| Crystal | Symmetry | Case | measured | Theory | Remark | Average volume per atom [A^3/atom] |
|---|---|---|---|---|---|---|
| Ti₄Mo₃ | C2/m | - | - | DFT (PBEsol) | - | 15.6 |
| Sc4RhCo2Hg | R-3m | +2.4% biaxial strain in the (0001) plane | - | DFT (r2SCAN) | doubtful | 18.2 |
| Ti2Ag3 | I4/mmm | at 5 GPa | - | DFT (r2SCAN) | - | 16.5 |
| tetragonal potassium niobate | - | - | volume 12.98 Å³/atom (diffraction) | DFT (PBEsol) | - | 12.8 |
| Ca₂Sc₃Se₆ | C2/m | - | - | DFT (PBEsol) | - | 23.5 |
| TiMo₂S₆ | Cm | - | - | rev-vdW-DF2 | - | 17.9 |
| In₄B₂P₃As₃ | P3m1 | - | - | DFT (r2SCAN) | - | 22.3 |
| silicon tetrachloride | I-43m | P = 1 GPa | - | HSE06+D3 | - | 30.5 |